| formula | space group | case | functional | calculated band gap [eV] | measured |
|---|---|---|---|---|---|
| cubic barium chloride | No. 225 | - | DFT-HSE06 | 6.7 | - |
| ordered Sn₀.₅Ge₀.₂₅Si₀.₂₅ | No. 160 | at 0.5 GPa | PBEsol0 | 1.1 | - |
| ordered In₀.₇₅Ga₀.₂₅Se | No. 156 | +1% biaxial strain in the (0001) plane, other dimensions held | HSE06@PBE | 0.7 | - |
| rutile titanium dioxide | No. 136 | at 4.5 GPa | DFT-PBE | 1.9 | TiO2 (rutile, P42/mnm) at ambient pressure: band gap = 3.0 eV (bulk) |
| δ-gallium selenide | - | - | DFT (LDA) | 0.5 | GaSe (P63mc): band gap = 2.3 eV (film, 3 layers, 77 K, scanning tunnelling spectroscopy) |
| WMoTe4 | Pmma | -1% uniaxial strain along [001] | PBE0@PBE | 1.8 | - |
| Ga3P2As | Imm2 | +2.4% uniaxial strain along [001] | PBEsol+SOC | 0.8 | - |
| ZrTi₃Si₃Ge | No. 6 | +1.6% biaxial strain in the (001) plane | r²SCAN+rVV10 | 0.0 | - |
| ordered Sn₀.₅Ge₀.₅O₂ | No. 9 | - | PW91 | 2.7 | - |
| Sn₂ZrS₆ | No. 164 | - | HSE06@PBE | 2.0 | - |
| BiSb₃S₆ | - | 2D sheet, +1% uniaxial strain in its plane, at right angles to a shortest lattice vector | PBE0@PBE | 3.0 | - |
| MoV₄N₅ | No. 166 | at 8 GPa | DFT (LDA) | 0.0 | - |